r2SCAN predicts that MoSn15Ge8Si7As (No. 1) has a mean atomic volume of 27.9 A^3/atom.
r2SCAN+rVV10 gives PbHf2GeTe2 (P63/mmc) a mean atomic volume of 26.1 A^3/atom.
r2SCAN+rVV10 gives In4SnTe4 (No. 217) a mean atomic volume of 38.4 A^3/atom.
r2SCAN+rVV10 predicts that Sc3Ti2NiSb3 (P63/mcm) (no spin) has a mean atomic volume of 19.1 A^3/atom.
PBEsol predicts that NiCu44Ge5 (No. 25) has a mean atomic volume of 11.7 A^3/atom.
r2SCAN gives Sr5Si3F (I4/mcm) a mean atomic volume of 28.5 A^3/atom.
r2SCAN gives Al2SeO6 (P42/mnm) a mean atomic volume of 8.9 A^3/atom.
r2SCANh gives NiTi11O24 (No. 71) a mean atomic volume of 10.2 A^3/atom.
r2SCAN+rVV10 gives BiSb(PO4)2 (No. 6) a mean atomic volume of 13.3 A^3/atom.
r2SCAN+rVV10 predicts that Sr4Bi2Se (No. 122) has a mean atomic volume of 34.8 A^3/atom.
r2SCAN predicts that FeIrP6 (No. 12) has a mean atomic volume of 15.5 A^3/atom.
r2SCAN+rVV10 gives Na3AlTe3 (Pnma) a mean atomic volume of 29.2 A^3/atom. Experiment gives Na3AlTe3 (P21/c) a volume of 31.50 Å³/atom (diffraction).
r2SCAN gives CuScHf2N4 (No. 65) a mean atomic volume of 11.8 A^3/atom.
HSEsol gives Pm30SnN30S (R-3) a mean atomic volume of 16.2 A^3/atom.
r2SCAN gives LaSn (No. 62) a mean atomic volume of 32.2 A^3/atom.
r2SCAN+rVV10 predicts that KCuS (No. 63) has a mean atomic volume of 24.1 A^3/atom.
r2SCAN+U predicts that Mg3Fe8Ti(SO4)8F8 (No. 1) has a mean atomic volume of 12.2 A^3/atom.
r2SCAN gives Co2NiPt3 (C2/m) a mean atomic volume of 13.5 A^3/atom.
r2SCAN gives HfTa2B2C2 (No. 187) a mean atomic volume of 10.6 A^3/atom.
r2SCAN gives Mg4TiGe3O12 (No. 148) a mean atomic volume of 9.8 A^3/atom.
HSE06 gives Na12Nb4O15(O2) (No. 1) a mean atomic volume of 12.2 A^3/atom.
r2SCAN gives Ca2TaO4 (No. 61) a mean atomic volume of 13.3 A^3/atom.
r2SCAN predicts that spinel LiCo2O4 has a mean atomic volume of 8.9 A^3/atom.
r2SCAN gives KNbO2 (No. 187) a mean atomic volume of 12.6 A^3/atom.